DFT results

[MACE-MPA-0 (machine-learned potential)] ZnAgPdSc (space group F-43m): V/N = 17 Å³ per atom
[r2SCAN meta-GGA] ordered In0.2Ga0.8P (space group I-4m2): V/N = 21 Å³ per atom
[HSE06+D3] BI3 (space group P63/m), at 8 GPa: V/N = 27 Å³ per atom; vs measured: BI3 (P63/m) at ambient pressure: volume = 38.96 Å³/atom (diffraction)
[DFT (PBEsol)] Pb2SnPd6Ca3 (space group Immm): V/N = 19 Å³ per atom
[PET-OMat-S (machine-learned potential)] SnCdCuAgSe2S2 (space group P1): V/N = 25 Å³ per atom
[PET-OMAD-S (machine-learned potential)] WCaSe2O2 (space group I41): V/N = 19 Å³ per atom
[PET-OMat-S (machine-learned potential)] Co4Al3Ti (space group Im-3m): V/N = 12 Å³ per atom
[WC] AgBa2Sb (space group R3m): V/N = 42 Å³ per atom
[r²SCAN+SOC] ordered MgPb2Se2.5Te0.5 (space group P3m1): V/N = 35 Å³ per atom
[Stillinger-Weber (force field)] CdZn3S4 (space group Amm2), -0.8% biaxial strain in the (001) plane: V/N = 21 Å³ per atom
[r2SCAN meta-GGA] Cr2MnMo3V6 (space group Cmmm), +2.4% uniaxial strain along [010]: V/N = 13 Å³ per atom
[PET-MAD-S 1.6 (machine-learned potential)] RhGaS (space group Pmn21), -1% uniaxial strain along [010]: V/N = 16 Å³ per atom
[HSE06 hybrid DFT] Mg4NiRh (space group Cmmm), -1% biaxial strain in the (010) plane: V/N = 17 Å³ per atom
[r²SCAN+D3(BJ)] ordered Ba2Si0.5Ge0.5O4 (space group Pmn21): V/N = 16 Å³ per atom
[PET-OMat-S+D3(BJ) (machine-learned potential)] Ca4AsSbO (space group I4mm): V/N = 24 Å³ per atom
[DFT-LDA] InSiS3 (space group P-31m), +0.5% biaxial strain in the (0001) plane: V/N = 21 Å³ per atom